Simulation summary

Crystal	Symmetry	System	Method	Remark	Cell volume per atom [Å³/atom]	measured
In2AsP	P-4m2	-	LDA	-	26	-
cubic perovskite strontium titanate	-	-	r²SCAN	-	12	volume 11.91 Å³/atom (diffraction)
Ni<sub>6</sub>InAs	P4/mmm, #123	under biaxial strain of +1.2% in the (100) plane	PBE	-	12	-
CdMg<sub>3</sub>O<sub>4</sub>	P3m1, #156	-	MACE-MPA-0 (machine-learned potential)	-	13	-
NaV<sub>3</sub>S<sub>2</sub>O<sub>14</sub>	R32, #155	-	PBE+U	-	13	-
ZnTe (zinc telluride)	-	under biaxial strain of +0.5% in the (001) plane	PET-OMat-S (machine-learned potential)	-	30	unstrained ZnTe (F-43m): volume 28.22 Å³/atom (diffraction)
In<sub>2</sub>AlGaO<sub>6</sub>	R3, #146	-	r²SCAN	-	11	-
SrCaCd<sub>4</sub>As<sub>4</sub>	C2/m, #12	-	PET-OMAD-S (machine-learned potential)	-	24	-
Sr<sub>4</sub>Hf<sub>3</sub>O<sub>10</sub>	I4/mmm, #139	-	PBEsol	-	14	-
hcp zinc	-	-	rev-vdW-DF2	-	15	volume 15.21 Å³/atom (diffraction)
Hf<sub>2</sub>TiO<sub>6</sub>	I4/mmm, #139	under 8 GPa pressure	PBEsol	-	10	-
Nb<sub>2</sub>O<sub>5</sub> (niobium pentoxide)	Pmmn, #59	-2% uniaxial deformation along [001]	PBEsol	-	14	unstrained Nb2O5 (C2/c): volume 11.91 Å³/atom (diffraction)
Tl<sub>2</sub>TeCl<sub>6</sub>	Fm-3m, #225	-	LDA	-	25	volume 28.68 Å³/atom (diffraction)
MgZnSiO4	Imma	-1.6% biaxial strain in the (001) plane	PBEsol	-	10	-
Pd<sub>2</sub>Co<sub>2</sub>GeSi	P-6m2, #187	-	PBE	not the ground state; doubtful	13	-
AuCd	P6<sub>3</sub>/mmc, #194	-	LDA	-	21	AuCd (Pm-3m): volume 18.30 Å³/atom (diffraction)
PAsO<sub>4</sub>	Pnma, #62	under biaxial strain of -2.4% in the (001) plane	r2SCAN+rVV10	-	12	unstrained PAsO4 (Pnma): volume 12.71 Å³/atom (diffraction)
Ag (silver)	-	under 9 GPa pressure	EAM (force field)	-	16	Ag (Fm-3m) at ambient pressure: volume 17.05 Å³/atom (293 K, diffraction)
RuPtNi2Ge4	Pm	-0.75% biaxial strain in the (010) plane	PET-OMat-S (machine-learned potential)	-	15	-
Mo<sub>2</sub>N (dimolybdenum nitride)	R-3m, #166	-	PET-MAD-S 1.6 (machine-learned potential)	-	12	Mo2N (I41/amd): volume 11.76 Å³/atom (diffraction)
WNb<sub>3</sub>Si<sub>4</sub>	Pm, #6	-	PBE	-	15	-
wurtzite cadmium sulfide	P6<sub>3</sub>mc, #186	under biaxial strain of +1.6% in the (0001) plane	SevenNet-0 (machine-learned potential)	-	27	unstrained CdS (P63mc): volume 25.12 Å³/atom (diffraction)
Lu<sub>3</sub>Gd<sub>2</sub>Tl<sub>3</sub>	P6<sub>3</sub>/mcm, #193	-	PBE+U	-	29	-
AlTaO<sub>4</sub> (aluminum tantalate)	Cmc2<sub>1</sub>, #36	under 10 GPa pressure	r²SCAN	-	11	AlTaO4 (C2/m) at ambient pressure: volume 11.73 Å³/atom (diffraction)